{"formula": "SnGeSi3", "sg": "R3m", "xc": "mBEEF", "remark": "doubtful: it includes the strain energy of another functional's geometry", "formation energy [eV/atom]": 0.13}
{"formula": "rhombohedral CrLaO3", "sg": "R-3c", "xc": "mBEEF", "remark": "not the ground state; doubtful: it includes the strain energy of another functional's geometry", "formation energy [eV/atom]": -3.17, "expt.": "CrLaO3 (Pnma): formation enthalpy = -1536 kJ/mol (298.15 K, from solid-state cell emf measured at 875-1175 K)"}
{"formula": "In2Al3GaAs4Sb2", "sg": "Cm", "xc": "DFT (LDA)", "formation energy [eV/atom]": -0.25}
{"formula": "tetragonal NbZr2Te2", "sg": "I4/mmm", "xc": "r2SCAN+D3(BJ)", "formation energy [eV/atom]": -0.77}
{"formula": "rhombohedral H3OI", "sg": "R3m", "xc": "MS2", "remark": "doubtful: it includes the strain energy of another functional's geometry", "formation energy [eV/atom]": -0.64}
{"formula": "hexagonal Li3Nb4", "sg": "P6/mmm", "xc": "AM05", "remark": "doubtful: it includes the strain energy of another functional's geometry", "formation energy [eV/atom]": 0.46}
{"formula": "tetragonal Ga2IrRhBa", "sg": "I-4m2", "xc": "DFT-r2SCAN", "formation energy [eV/atom]": -0.65}
{"formula": "monoclinic InScSb2Se2Te4", "sg": "Pm", "xc": "BEEF-vdW", "formation energy [eV/atom]": -0.51}